Calculated properties

[PBEsol] Co3Pt (P4/mmm): energy of formation = 0.0 eV/atom
[PBEsol] PbSSe (P2_12_12), 2/2 SL: median energy of the optical transitions = 2.639 eV
[SevenNet-0 (machine-learned potential)] CdSb2Zn2 (P-3m1): energy of formation = 0.0 eV/atom
[vdW-DF-cx] wurtzite GaN (P63mc): mean electron mass = 0.15 m_e; vs observed: electron mass = 0.23 m_e (wurtzite, infrared spectroscopy)